* rhombohedral Cs2TeCl3Br3 (R3m): PET-OMAD-S+D3(BJ) (machine-learned potential) cell volume per atom 31.1 Å3/atom
* elpasolite Cs2NaLaCl6 (Fm-3m): PBE cell volume per atom 34.9 Å3/atom
* rhombohedral CoPt2NiSi2 (R3m): rev-vdW-DF2 cell volume per atom 13.9 Å3/atom
* NaCl-type scandium bismuthide: revTPSS cell volume per atom 26.6 Å3/atom
* monoclinic SnSi2O6 (C2): rigid-ion Morse (force field) cell volume per atom 14.8 Å3/atom
* cubic perovskite lanthanum aluminate, under uniaxial strain of +1.6% in the [111] direction: PET-OMat-S (machine-learned potential) cell volume per atom 11.2 Å3/atom [experimental value: unstrained LaAlO3 (Pm-3m): volume = 11.08 Å³/atom (diffraction)]
* cubic indium nitride, (001) biaxial strain, ε = -0.8%: GFN1-xTB (tight binding) cell volume per atom 17.3 Å3/atom [experimental value: unstrained InN (P63mc): volume = 15.39 Å³/atom (diffraction)]
* monoclinic In5GaP6 (Pm): PBE cell volume per atom 25.4 Å3/atom
* monoclinic Ti2TaNb2N5 (C2/m), (010) biaxial strain, ε = +1%: SevenNet-l3i5 (machine-learned potential) cell volume per atom 10.5 Å3/atom
* tetragonal CsKMgSe2 (P-4m2): LDA cell volume per atom 32.1 Å3/atom
* GaAl2 (P-3m1), -1.2% biaxial strain in the (0001) plane: PBEsol (remark: doubtful: the k-mesh, or the interpolation on it, may be too coarse) cell volume per atom 16.4 Å3/atom
* rhombohedral barium titanate (R3m): rigid-ion Morse (force field) (remark: doubtful) cell volume per atom 12.8 Å3/atom [experimental value: volume = 12.84 Å³/atom (diffraction)]
* monoclinic MnFe2Pd3Ni6 (Pm), under uniaxial strain of +1.5% in the [001] direction: MACE-MPA-0 (machine-learned potential) cell volume per atom 12.6 Å3/atom
* trigonal In2SSe2 (P3m1), at 6 GPa: MACE-MPA-0+D3(BJ) (machine-learned potential) cell volume per atom 21.8 Å3/atom
* NbW5 (Cmmm), at 12 GPa: PBEsol cell volume per atom 15.3 Å3/atom
* Cd3Hg3SSe5 (P3m1): Stillinger-Weber (force field) cell volume per atom 27.4 Å3/atom
* tetragonal CsRbH2 (P4/mmm): PBE+SOC cell volume per atom 30.9 Å3/atom
* tetragonal LuInN2 (P4/mmm): PBEsol cell volume per atom 12.9 Å3/atom
* trigonal B6As5N (P31m): PBE cell volume per atom 12.4 Å3/atom
* hexagonal In2GaAs3 (P63mc), (0001) biaxial strain, ε = -1%: LDA cell volume per atom 25.5 Å3/atom
* orthorhombic KFeTiF6 (Imma): PBE+U cell volume per atom 16.6 Å3/atom
* orthorhombic Ca2NbSnO6 (Pmm2): SevenNet-l3i5 (machine-learned potential) cell volume per atom 13.8 Å3/atom
* cubic tin nitride (I-43d): PBE cell volume per atom 15.3 Å3/atom
* antifluorite potassium selenide (Fm-3m), (001) biaxial strain, ε = +3%: r²SCAN cell volume per atom 39.3 Å3/atom [experimental value: unstrained K2Se (Fm-3m): volume = 37.69 Å³/atom (diffraction)]
* cubic hafnium silicate (F-43m): SCAN cell volume per atom 22.6 Å3/atom [experimental value: HfSiO4 (I41/amd): volume = 10.73 Å³/atom (diffraction)]
* tetragonal MgFeO2 (P4/mmm): PBE cell volume per atom 10.3 Å3/atom
* monoclinic Y4SiO8 (C2/m), at 1.5 GPa: CHGNet 0.3.0 (machine-learned potential) cell volume per atom 13.9 Å3/atom
* orthorhombic Cu2In3Sn (Amm2): r²SCAN cell volume per atom 20.9 Å3/atom
* Hf3SnO8 (I-42m): PBE cell volume per atom 11.5 Å3/atom
* hcp Ir (P63/mmc): MEAM (force field) cell volume per atom 14.2 Å3/atom [experimental value: Ir (Fm-3m): volume = 14.15 Å³/atom (diffraction)]
* trigonal SiC5 (P3m1): PET-MAD-S 1.6 (machine-learned potential) cell volume per atom 7.2 Å3/atom
* defect chalcopyrite CdAl2S4 (I-4): revPBE cell volume per atom 24.0 Å3/atom [experimental value: volume = 22.82 Å³/atom (diffraction)]